Calculations on β-tin selenide [Cmcm] (+3% biaxial strain in the (001) plane, other dimensions held) with LDA (remark: doubtful: the gap is so narrow that the bands may be inverted) yield an electron band mass of 0.21 m0.

With PET-OMat-S (machine-learned potential), we obtain for tetragonal In₂ScPd₃ [P4/mmm] a V/N of 18.1 Å^3/atom.

With r2SCAN+rVV10, we obtain for cubic TiAu₃ [Pm-3m] a magnetic moment per atom of 0.50 μB/atom.

Calculations on orthorhombic In₅P₂Sb₃ [Immm] (+3.38% shear strain between [100] and [001]) with mBEEF yield an electronic DOS in a window of about ±0.2 eV centered on the Fermi energy of 0.515 states/eV per atom.

With LDA (VWN), we obtain for orthorhombic SrSnO₃ (strontium stannate) [Imma] (+1.2% uniaxial strain along [010]) a computed band gap Eg of 1.76 eV. As measured, unstrained SrSnO3 (Pnma) has a band gap of 3.9 eV (powder, 295 K, UV-Vis-NIR reflectance).

Calculations on cubic LuAu₂Sn [Fm-3m] with r2SCAN (remark: doubtful: it includes the strain energy of another functional's geometry) yield a formation enthalpy of -0.64 eV atom⁻¹.

With rev-vdW-DF2, we obtain for orthorhombic Cr₂Se₂ClI [Pmm2] (remark: without LO-TO splitting) a highest phonon wavenumber at q = 0 (without LO–TO splitting) of 301 cm⁻¹.

With LDA, we obtain for tetragonal NdPt₂Si₂ [I4/mmm] an electronic DOS in a window of about ±0.2 eV centered on the Fermi energy of 3.246 states/eV per atom, a spin polarization near EF of 75.77 % and a maximum local spin moment of 3.179 μ_B.

Calculations on hexagonal PuS (plutonium monosulfide) [P6₃/mmc] (started as wurtzite) with HSEsol yield a maximum local spin moment of 5.589 μ_B.

Calculations on wolframite indium niobate (+2% biaxial strain in the (001) plane, other dimensions held) with DD-RSH-CAM yield a computed direct band gap of 5.823 eV.

Calculations on rhombohedral BaLaNO [R3m] (-2.4% biaxial strain in the (0001) plane) with PBEsol+D3(BJ) yield a harmonic average of the effective mass of holes over crystal directions of 1.024 m0.

Calculations on ReWCr10 [P-1] (+3% biaxial strain in the (001) plane, other dimensions held) with r2SCAN+rVV10 yield an electronic DOS in a window of about ±0.4 eV centered on the Fermi energy of 0.799 states/eV per atom, a strain energy Es of 42.91 meV/atom and a mean biaxial stress (tension positive) of 17.84 GPa.